B2 AgZn / MACE-MPA-0 (machine-learned potential) (remark: without LO-TO splitting) / top zone-centre optical mode 141 cm^-1
B2 AuZn / PBEsol (remark: doubtful) / average band velocity magnitude at E<sub>F</sub> 15.22 10⁵ m/s
TiMoTe<sub>4</sub> [P-6m2] / PBEsol / electronic density of states near the Fermi level (within about 0.2 eV) 0.354 states/eV per atom
Ir [Im-3m] / LDA / electronic density of states near the Fermi level (within about 0.2 eV) 2.506 states/eV per atom / average band velocity magnitude at E<sub>F</sub> 2.881 10⁵ m/s / highest spin moment of any atom 0.002 μ_B
VMoS<sub>2</sub>Se<sub>2</sub>, 2D slab / r²SCAN / electronic density of states near the Fermi level (within about 0.2 eV) 0.457 states/eV per atom
rutile niobium dioxide / SevenNet-l3i5 (machine-learned potential) / cell volume per atom 12.2 Å^3/atom; vs experiment: NbO2 (I41/a): volume = 11.59 Å³/atom (diffraction)
Cu2ZnTiS4 (copper zinc titanium sulfide) [Pmn2_1, #31] / r²SCAN / formation energy -0.92 eV per atom
TiW<sub>2</sub> [Fmmm] / PBEsol / cell volume per atom 15.7 Å^3/atom